* Sc2Ni11AuIn2 (I4/mmm): DFT-PBEsol density of states within about 0.4 eV of the Fermi level 1.020 states/eV per atom, spin polarisation near the Fermi level -16.94 %, largest spin moment on one atom 0.187 μB
* ordered Sn$_{0.1}$Ge$_{0.3}$Si$_{0.6}$ (I$\bar{4}$m2, No. 119): TPSS volume 23 Å³ per atom
* ReB$_{3}$ (R$\bar{3}$m, No. 166), -1.5% biaxial strain in the (0001) plane: SCAN+rVV10 volume 9 Å³ per atom
* BeO (P42/mnm), +3% biaxial strain in the (100) plane: mBEEF electron effective mass 0.57 electron masses
* double perovskite LiLa$_{2}$RuO$_{6}$: EV93 largest spin moment on one atom 1.963 μB; vs experimental value: ordered moment = 2.2 μB (for Ru, give or take 0.2, by neutron diffraction)
* Hf$_{2}$NbMo$_{3}$ (R$\bar{3}$m, No. 166): PET-MAD-S 1.6 (machine-learned potential) (remark: without LO-TO splitting) highest zone-center phonon 286 cm⁻¹
* Sn$_{3}$Cd$_{2}$SeTe$_{4}$ (R3m, No. 160), on the lattice of Sn3Zn2SeTe4: DFT-PBEsol mean distance to the nearest neighbour 2.959 Å, mean distance from the Cd site to its 6 nearest neighbours 2.949 Å
* C14H8S2 (P21/c): PBEsol+D3 calculated band gap 2.6 eV; vs experimental value: optical gap = 3.25 eV (powder, absorption edge in diffuse reflectance)
* MnRu$_{2}$In$_{3}$ (P4/mmm, No. 123): DFT-HSE06 density of states within about 0.2 eV of the Fermi level 0.333 states/eV per atom, spin polarisation near the Fermi level -25.89 %, largest spin moment on one atom 4.007 μB
* Sb$_{3}$Ga$_{3}$N$_{5}$As (P3m1, No. 156), +1% biaxial strain in the (0001) plane: r2SCAN+D3(BJ) lattice constant a 3.276 Å, lattice constant c 22.79 Å, density 5.639 g/cm³, mean distance to the nearest neighbour 2.055 Å, shortest distance from Sb to its first shell of neighbours 2.145 Å, longest distance from Sb to its first shell of neighbours 2.251 Å
* Zn$_{3}$TlInSe$_{6}$ (R3, No. 146): DFT-HSE06 formation energy -0.7 eV per atom
* WMoSe4 (Cmm2): SCAN+rVV10 calculated band gap 1.1 eV; vs experimental value: Mo0.5W0.5Se2 (monolayer, P63/mmc): optical gap = 1.57 eV (monolayer, 300 K, photoluminescence)
* In$_{3}$Sb$_{2}$As (I4/mmm, No. 139), +1.6% uniaxial strain along [110], other dimensions held: AM05 density of states within about 0.2 eV of the Fermi level 0.592 states/eV per atom
* LaY$_{4}$ (I4/m, No. 87): DFT-HSE06 volume 35 Å³ per atom
* Ga$_{2}$Al$_{2}$B$_{3}$As$_{7}$ (R3m, No. 160): DFT-HSE06 calculated smallest direct gap 0.932 eV
* W$_{5}$Mn$_{3}$ (I4/mmm, No. 139): DFT-HSE06 (remark: doubtful) lowest optical phonon at the zone centre (negative if imaginary) 113.6 cm⁻¹
* NaCu2SbS4 (I-42m): N12 calculated band gap 0.7 eV
* InB$_{3}$N$_{3}$P (Amm2, No. 38), at 4 GPa: DFT-PBEsol density of states within about 0.2 eV of the Fermi level 0.332 states/eV per atom
* AgIn5 (I4/mcm): PET-MAD-S 1.6 (machine-learned potential) formation energy 0.0 eV per atom
* Hf6MoCo5 (Immm): SevenNet-0 (machine-learned potential) (remark: without LO-TO splitting) highest zone-center phonon 153 cm⁻¹
* Pt$_{7}$Ge (Fm$\bar{3}$m, No. 225): OFR2 volume 15 Å³ per atom
* HfPd$_{2}$In (P4/mmm, No. 123), -0.75% uniaxial strain along [100]: DFT-PBEsol density of states within about 0.2 eV of the Fermi level 0.504 states/eV per atom, mean Fermi velocity 4.135 10⁵ m/s, energy relative to the unstrained cell 0.290 meV/atom, uniaxial stress, positive in tension -0.598 GPa
* Sc2Ni3 (Cmce): r2SCAN+rVV10 density of states within about 0.2 eV of the Fermi level 0.671 states/eV per atom
* VAu2 (Immm): DFT-PBEsol (remark: not the ground state) density of states within about 0.2 eV of the Fermi level 1.103 states/eV per atom, mean Fermi velocity 2.165 10⁵ m/s, spin polarisation near the Fermi level 70.91 %, largest spin moment on one atom 1.500 μB
* ordered HfS$_{0.5}$Se$_{1.5}$ (Fmm2, No. 42): rVV10 density of states within about 0.2 eV of the Fermi level 0.512 states/eV per atom, shear modulus (Hill average) 31.48 GPa, Young's modulus (Hill average) 83.87 GPa, Poisson's ratio (Hill average) 0.332
* ScInO$_{3}$ (P6$_{3}$/mmc, No. 194): DFT-r2SCAN (remark: doubtful) hole mass (harmonic mean over directions) 0.754 m_e
* Mn$_{3}$FeCo$_{4}$ (P4/mmm, No. 123): TASK density of states within about 0.2 eV of the Fermi level 0.651 states/eV per atom, spin polarisation near the Fermi level -44.88 %, largest spin moment on one atom 3.380 μB
* C$_{8}$H$_{8}$Br$_{4}$ (P2$_{1}$/c, No. 14), at 1 GPa: HSE06+D3(BJ) calculated smallest direct gap 4.543 eV, hole mass (harmonic mean over directions) 1.325 m_e
* La$_{2}$IrIn$_{8}$ (P4/mmm, No. 123), -1% uniaxial strain along [110]: DFT-r2SCAN density of states within about 0.4 eV of the Fermi level 0.377 states/eV per atom, energy relative to the unstrained cell 0.777 meV/atom, uniaxial stress, positive in tension -0.993 GPa
* CdHgZn$_{6}$Te$_{8}$ (Cm, No. 8), -1.5% uniaxial strain along [010]: DFT-r2SCAN volume 30 Å³ per atom
* Ti2BAs (Cmcm): SCAN+rVV10 (remark: doubtful: it includes the strain energy of another functional's geometry) formation energy -0.8 eV per atom
* ordered LaAs$_{0.5}$Sb$_{0.5}$ (Fd$\bar{3}$m, No. 227): DFT-PBEsol volume 31 Å³ per atom